Computed values

willemite-II silicon nitride, +2% [111] uniaxial strain by GFN1-xTB (tight binding) (remark: without LO-TO splitting) => highest optical phonon frequency at Γ 744 cm^-1 [expt.: unstrained Si3N4 (P63/m): highest zone-centre phonon = 1047 cm⁻¹ (Raman)]
TiSiO4 (space group Pmn21) by rigid-ion Morse (force field) (remark: without LO-TO splitting) => highest optical phonon frequency at Γ 956 cm^-1
monoclinic aluminum chloride (space group C2/m), (001) biaxial strain, ε = -0.75% by PBE+D3(BJ) (remark: without LO-TO splitting) => highest optical phonon frequency at Γ 447 cm^-1
cubic TiSi$_{3}$Ge$_{4}$ (space group P$\bar{4}$3m) by PET-OMat-S (machine-learned potential) (remark: without LO-TO splitting) => highest optical phonon frequency at Γ 354 cm^-1
cubic NiPt$_{2}$ (space group Fm$\bar{3}$m) by EAM (force field) (remark: without LO-TO splitting) => highest optical phonon frequency at Γ 241 cm^-1
cubic spinel germanium nitride by DFT-PBE (remark: without LO-TO splitting) => highest optical phonon frequency at Γ 796 cm^-1 [expt.: highest zone-centre phonon = 854 cm⁻¹ (polycrystal, Raman)]
rhombohedral RbO$_{3}$I (space group R3m) by DFT-PBE (remark: without LO-TO splitting) => highest optical phonon frequency at Γ 717 cm^-1
rock-salt ZrN (space group Fm-3m) by TPSS (remark: without LO-TO splitting) => highest optical phonon frequency at Γ 497 cm^-1
tetragonal CsTlHBr (space group P4mm) by DFT-PBE (remark: without LO-TO splitting) => highest optical phonon frequency at Γ 749 cm^-1
rock-salt CdS (space group Fm-3m), +1.5% biaxial strain in the (001) plane by DFT-r2SCAN (remark: without LO-TO splitting) => highest optical phonon frequency at Γ 167 cm^-1 [expt.: CdS (F-43m): highest zone-centre phonon = 246 cm⁻¹ (film, 4.1 nm, 100 K, in situ resonant Raman)]
orthorhombic W$_{3}$GeO$_{8}$ (space group Pmmm) by PET-MAD-S 1.6 (machine-learned potential) (remark: without LO-TO splitting) => highest optical phonon frequency at Γ 817 cm^-1
orthorhombic CdZnSb$_{4}$ (space group F222) by DFT-PBE (remark: without LO-TO splitting) => highest optical phonon frequency at Γ 164 cm^-1